DFT results

compound  space group  system  functional  remark  result  experimental value
Sr₂BiNbSe₆  P4/mmm  -  MACE-MPA-0 (machine-learned potential)  -  frequency of the lowest Γ-point optical mode (negative values denote imaginary frequencies) -136.7 cm-1  -
TiSi  Cmmm  -  DFT (LDA)  -  frequency of the lowest Γ-point optical mode (negative values denote imaginary frequencies) 147.1 cm-1  -
silver cobaltite (AgCoO₂)  R3̄m  +1.5% axial strain along [0001] at fixed cross-section  DFT-r2SCAN  -  frequency of the lowest Γ-point optical mode (negative values denote imaginary frequencies) 87.45 cm-1  -
Mg4CdCuO6  P2/m  -  PET-OMat-S (machine-learned potential)  -  frequency of the lowest Γ-point optical mode (negative values denote imaginary frequencies) 80.33 cm-1  -
GeSi5  Pmma  at 1.5 GPa  GFN1-xTB (tight binding)  -  frequency of the lowest Γ-point optical mode (negative values denote imaginary frequencies) 70.12 cm-1  -
H₄NF-I  -  -  DFT-PBE  -  frequency of the lowest Γ-point optical mode (negative values denote imaginary frequencies) 61.76 cm-1; relative permittivity εr (electronic contribution, averaged over directions) 1.779; orientationally averaged refractive index in the long-wavelength limit 1.334; signed birefringence (nε − nω) 0.001  refractive index = 1.315 (solid, at 589 nm)
CoPdCu  P3̄m1  -  MACE-MPA-0 (machine-learned potential)  -  frequency of the lowest Γ-point optical mode (negative values denote imaginary frequencies) 52.49 cm-1  -
ordered ZnSe₀.₅Te₀.₅  P4̄m2  [110] axis strained uniaxially by -1%  Stillinger-Weber (force field)  -  frequency of the lowest Γ-point optical mode (negative values denote imaginary frequencies) 107.6 cm-1  -
GaBP₂  R3m  -  rSCAN  -  frequency of the lowest Γ-point optical mode (negative values denote imaginary frequencies) 133.2 cm-1  -
lanthanum orthotantalate (LaTaO₄)  I4̄m2  -  DFT-PBE  -  frequency of the lowest Γ-point optical mode (negative values denote imaginary frequencies) -114.1 cm-1; relative permittivity εr (electronic contribution, averaged over directions) 4.646; orientationally averaged refractive index in the long-wavelength limit 2.155; signed birefringence (nε − nω) -0.101  LaTaO4 (monoclinic P21/c): electronic permittivity = 4.63 (ceramic, 300 K, infrared reflectivity fit)
ordered In₀.₅Ga₀.₅N  Cm  -  PET-OMat-S (machine-learned potential)  -  frequency of the lowest Γ-point optical mode (negative values denote imaginary frequencies) 89.74 cm-1  -
ordered Hg₀.₅Zn₀.₅S₀.₅Se₀.₅  R3m  ε_biax = +1% in the (0001) plane  DFT-PBE  -  frequency of the lowest Γ-point optical mode (negative values denote imaginary frequencies) 34.86 cm-1  -
CdZn₂Te₃  I4̄m2  sheared by +3% between the [001] and [110] axes  Stillinger-Weber (force field)  -  frequency of the lowest Γ-point optical mode (negative values denote imaginary frequencies) 60.78 cm-1  -
ordered Sc₀.₅In₀.₅N  P4/mmm  [001] axis strained uniaxially by +2%  DFT-PBEsol  -  frequency of the lowest Γ-point optical mode (negative values denote imaginary frequencies) 150.5 cm-1  -
Pb₃Hf₂O₇  I4/mmm  -  SevenNet-l3i5 (machine-learned potential)  -  frequency of the lowest Γ-point optical mode (negative values denote imaginary frequencies) -97.45 cm-1  -
Mo₈N₅  P4̄m2  -  PET-OMat-S (machine-learned potential)  -  frequency of the lowest Γ-point optical mode (negative values denote imaginary frequencies) -156.0 cm-1  -
ordered NbS₁.₅Se₀.₅  P6̄m2  -  GFN1-xTB (tight binding)  -  frequency of the lowest Γ-point optical mode (negative values denote imaginary frequencies) -43.58 cm-1  -
silicon(IV) oxide (SiO₂)  Fddd  -  DFT-PBEsol  -  frequency of the lowest Γ-point optical mode (negative values denote imaginary frequencies) -31.15 cm-1; relative permittivity εr (electronic contribution, averaged over directions) 2.371; orientationally averaged refractive index in the long-wavelength limit 1.540  SiO2 (amorphous): electronic permittivity = 2.25; SiO2 (phase not stated): refractive index = 1.54 (powder, filler pigment)
rhombohedral KNbO3  R3m  +1.6% biaxial strain in the (0001) plane, other dimensions held  PET-OMAD-S (machine-learned potential)  -  frequency of the lowest Γ-point optical mode (negative values denote imaginary frequencies) 158.6 cm-1  -
ordered In₀.₈Al₀.₂P₀.₈As₀.₂  Imm2  -  MACE-MPA-0 (machine-learned potential)  -  frequency of the lowest Γ-point optical mode (negative values denote imaginary frequencies) 52.98 cm-1  -
CuPt-ordered GaP₀.₅As₀.₅  -  [112̄0] axis strained uniaxially by +0.5%  GFN1-xTB (tight binding)  -  frequency of the lowest Γ-point optical mode (negative values denote imaginary frequencies) 58.73 cm-1  -
Ti₃Mo₃SiGe₂  P6̄2m  -  PET-OMat-S (machine-learned potential)  -  frequency of the lowest Γ-point optical mode (negative values denote imaginary frequencies) 115.0 cm-1  -
NbWO₄  Cmmm  -  DFT-PBEsol  -  frequency of the lowest Γ-point optical mode (negative values denote imaginary frequencies) 127.8 cm-1  -
lonsdaleite germanium  -  ε_biax = +3.6% in the (0001) plane  DFT-PBEsol  doubtful  frequency of the lowest Γ-point optical mode (negative values denote imaginary frequencies) 49.45 cm-1  -